r²SCAN+D3(BJ) gives ordered Mg₀.₂Cd₀.₈Se (space group I4̄) a mean electron effective mass of 0.13 m_e.
HSE12s predicts that the Ni₂RhRu(100) surface (space group I4̄m2) (film 7.2 angstroms in thickness) has a calculated band gap of 0.00 eV.
PET-OMat-S (machine-learned potential) gives Se substituting for Br in Sr3AsClBr2 (space group P4/mmm) (1 in 8) a substitution energy of 1.06 eV.
DFT (PBEsol) predicts that a Bi atom occupying a S lattice site in In₃CuP₂S₂ (space group P4̄m2) (substituted fraction x = 1/8) (remark: doubtful) has a net spin moment of the cell of 0.407 μB and a largest spin moment on one atom of 0.071 μB.
DFT (PBEsol) predicts that a neutral Cd vacancy (site 2 of 4) in ordered CdS₀.₇₅Se₀.₂₅ (space group Pm) (32-atom supercell, referenced to the pure elements) has a formation energy of 3.98 eV.
r²SCAN+D3(BJ)-ATM gives the AcHO₂(100) surface (space group P2₁/m) (film 4.3 angstroms in thickness) an electron affinity of 1.19 eV.
r²SCAN-L predicts that IrRuMo₃W₃ (space group R3) has a density of states within about 0.4 eV of the Fermi level of 1.024 states/eV per atom.
HSE06 hybrid DFT gives Au substituting for Sn in kesterite Cu2ZnSnSe4 (space group I-4) (1 in 5) a calculated widest gap near the Fermi level of 0.484 eV and a calculated gap between filled and empty levels of 0.000 eV. Experiment gives undoped Cu2ZnSnSe4 (tetragonal (kesterite or stannite), I-4) a band gap of 0.95 eV (300 K, spectroscopic ellipsometry).
SCAN+rVV10 predicts that FeCuAl (space group P4/nmm) has a net magnetic moment of 0.77 μB/atom.
DFT (PBEsol) gives a neutral Se vacancy (next to 3 Hg and 1 Zn) in ordered Hg₀.₅Zn₀.₅Se (space group Pmn2₁) (simulation box of 32 atoms) a mean outward shift of the defect site's first shell of neighbours of -0.407 Å and a largest shift of a host atom of 0.763 Å.
r2SCAN meta-GGA gives CoFeTi₂Sb₂ (space group R3m) (remark: doubtful) a formation energy of -0.49 eV/atom.
r²SCAN+rVV10 predicts that a 2D form of BiSF (space group P3m1) (2L) (remark: doubtful) has an electron affinity of 5.99 eV.
r2SCAN meta-GGA predicts that ZrPt7Si2 (space group I4/mmm) has a volume of 15.8 Å³/atom.
r²SCAN+D3(BJ) predicts that ordered PtS₁.₅Te₀.₅ (space group Pm) has a density of states within about 0.4 eV of the Fermi level of 0.153 states/eV per atom.
HSE06 hybrid DFT gives the MnBiSe₃(010) surface (space group P2₁/m) (film 3.6 angstroms in thickness) (remark: doubtful) a calculated band gap of 0.46 eV.
r2SCAN meta-GGA predicts that Ti₂Cs₂TeSe₃ (space group P1) has a formation energy of -1.39 eV/atom.
r²SCAN+D3(BJ)-ATM gives a neutral Ga vacancy (site 1 of 4) in Al₄Ga₄Se₇S (space group P3m1) (simulation box of 48 atoms) (remark: doubtful: the moment doesn't fit the electron count, so bands are partly filled on this k-mesh) a net spin moment of the cell of 0.625 μB and a largest spin moment on one atom of 0.043 μB.
optB88-vdW predicts that Pd₂ZrSi₂ (space group Cmc2₁) has a density of states within about 0.4 eV of the Fermi level of 0.415 states/eV per atom.
MACE-MPA-0 (machine-learned potential) predicts that NbYO₄ (space group P2/c) has a volume of 12.7 Å³/atom. In experiments on NbYO4 (C2/c), the volume is 12.22 Å³/atom (diffraction).
r2SCAN meta-GGA gives an Au atom occupying a Rh lattice site (14-fold site) in Pt₃RhSc₃ (space group R3̄) (substituted fraction x = 1/4) a density of states within about 0.4 eV of the Fermi level of 0.473 states/eV per atom.
HSE06 hybrid DFT predicts that Ti2GeO6 (space group C2/c) has a calculated band gap of 5.57 eV.
PET-OMAD-S (machine-learned potential) gives Rh5Pt3 (space group P4/mmm) a volume of 14.0 Å³/atom.
HSE12s predicts that a neutral Al-on-Y antisite in Y3IrPd2Al3 (space group P31m) (27-atom cell) has a density of states within about 0.4 eV of the Fermi level of 0.532 states/eV per atom.
r²SCAN+SOC predicts that the RuHf₂Si₂(100) surface (space group P4/mbm) (film 12.5 angstroms in thickness) (remark: doubtful: it includes the strain energy of another functional's geometry) has a surface energy of 2.45 J/m2.